Simulation summary

At the DFT-PBE level, an Y_{Hf} center in ordered Hf0.5Ti0.5Si2 (P-1, triclinic) (1 out of 6) shows a D(E) averaged from about 0.4 eV below to about 0.4 eV above EF of 0.265 states/eV per atom.
At the DFT-HSE06 level, Ge2ZrTiO8 (C222, orthorhombic) shows a calculated largest energy gap near the Fermi level of 4.568 eV and a calculated HOMO-LUMO gap of 4.568 eV.
At the MACE-MPA-0 (machine-learned potential) level, the (0001) face of hcp Ag (film thickness 21.1 Å) shows a surface formation energy of 0.70 J/m^2. Measurements on Ag (Fm-3m) find a mean surface energy of 1.14 J/m² (crystal-vapor).
According to DFT-PBE, a neutral Be-on-Ni antisite (12-fold site) in BeNi3Al2 (Cmmm) (24-atom cell) has an avg. 1NN radial relaxation around the defect (+ outward, − inward) of -0.004 angstrom and a largest displacement of a host atom of 0.095 angstrom.
At the rev-vdW-DF2 level, Ba2TiNbS6 (P-3m1) (remark: doubtful: the average over energy may be far from the value at the Fermi level itself, and can even change the other way) shows a D(E) averaged from about 0.4 eV below to about 0.4 eV above EF of 0.149 states/eV per atom.
At the WC level, a Se_{P} center (site 2 of 4) in ordered In0.75Ga0.25P (R3m, rhombohedral) (Se doping level: 6.25%) shows a calculated largest energy gap near the Fermi level of 0.330 eV and a calculated HOMO-LUMO gap of 0.000 eV. Experimentally, In0.75Ga0.25P (P63mc) has a band gap of 1.6 eV (nanostructure, 10 K, photoluminescence assigned to band-to-band emission).
At the PBE+D3(BJ) level, a free-standing 2D crystal of RuOCl2 (Immm, orthorhombic) (1 ML) (remark: doubtful) shows a cleavage energy of 0.20 J/m^2.
According to DFT-PBEsol, the (100) surface of TiCrSi2 (Imm2) (8.9 Å film) (remark: doubtful) has an average nearest-neighbour interatomic distance of 2.428 angstrom, a height difference between the highest and lowest nuclei in the film of 7.421 angstrom and a shortest interatomic contact of 2.394 angstrom.
At the DFT-r2SCAN level, CaPbZrTiO6 (Pm, monoclinic) (remark: doubtful: it includes the strain energy of another functional's geometry) shows a formation energy of -3.06 eV per atom.
According to DFT (LDA), Sn3PbS4 (tin lead sulfide) (Pm-3m, cubic) (remark: doubtful: the cell and its end members may not have kept one structure) has a PbS–SnS mixing energy (Fm-3m endmembers as reference) of 5.880 meV per atom.
At the DFT-HSE06 level, ScAlO3 (scandium aluminum oxide) (R3c, rhombohedral) shows a calculated E_gap of 6.69 eV.
At the DFT-PBE level, the (110) surface of rutile MgF2 (P42/mnm) (6.5 Å film) shows a VBM depth below vacuum of 9.11 eV.
At the rigid-ion Morse (force field) level, Zn2SnGeO6 (R3, rhombohedral) shows a GH of 72.12 GPa, a Hill Young's modulus EH of 188.9 GPa, a highest Γ-point phonon frequency of the simulation cell of 808.7 cm⁻¹, a ZnSnO3–ZnGeO3 mixing energy (R-3 endmembers as reference) of 9.396 meV per atom, a VRH Poisson's ratio of 0.310 and a longitudinal wave velocity of the polycrystalline aggregate of 6.274 km s⁻¹.
At the DFT-PBEsol level, Cu2ScInW4O16 (C2, monoclinic) shows a mean interatomic distance between indium and its 6 nearest neighbouring atoms of 2.155 angstrom and a mean interatomic distance between scandium and its 6 nearest neighbouring atoms of 2.115 angstrom.
According to DFT-PBE, an O_{C} center (site 1 of 3) in Ti6C5N (C2/m, monoclinic) (1 out of 15) has a D(E) averaged from about 0.4 eV below to about 0.4 eV above EF of 0.233 states/eV per atom.
According to DFT-PBE, the (100) face of HfSi2 (hafnium silicide) (Fddd, orthorhombic) (film thickness 3.8 Å) has an average nearest-neighbour interatomic distance of 2.534 angstrom, a height difference between the highest and lowest nuclei in the film of 2.352 angstrom and a shortest interatomic contact of 2.481 angstrom.
According to DFT-PBE, CoAuSi2 (cobalt gold silicide) (Pmc21, orthorhombic) has a wavenumber of the lowest-lying optical phonon at the Brillouin zone centre (negative if imaginary) of 54.56 cm⁻¹.
At the DFT-PBE level, a Pb_{Ge}^{0} center (next to 3 Ge and 1 Si) in PbSiGe2 (P3m1, trigonal) (supercell size: 36 atoms, reference: pure elements) shows a formation energy E_f of 0.49 eV.
At the PW91 level, the (010) face of InGa2P2As (Imm2, orthorhombic) (film thickness 8.0 Å) shows a surface formation energy of 0.62 J/m^2.
According to PET-OMAD-S (machine-learned potential), Ta2NbGe6 (tantalum niobium germanide) (C222, orthorhombic) (remark: without LO-TO splitting) has a highest Γ-point phonon frequency of 255 cm⁻¹.
According to DFT-PBE, Hf2SnGeO8 (Immm, orthorhombic) has a calculated largest energy gap near the Fermi level of 2.110 eV and a calculated HOMO-LUMO gap of 2.110 eV.
According to LAK, a N_{O} center in rutile WO2 (P42/mnm, tetragonal) (N doping level: 25%) has a D(E) averaged from about 0.4 eV below to about 0.4 eV above EF of 0.424 states/eV per atom.
According to PBE0@PBE, a free-standing 2D crystal of ordered SnS1.5Se0.5 (Cm, monoclinic) (1 ML) (remark: doubtful) has an electron affinity of 4.59 eV.
At the HSE06+D3(BJ) level, an As_{Al}^{0} center (next to 1 As and 3 Bi) in Al2AsBi (P3m1, trigonal) (36-atom supercell) (remark: doubtful) shows a net μ_spin per cell of 0.056 μB.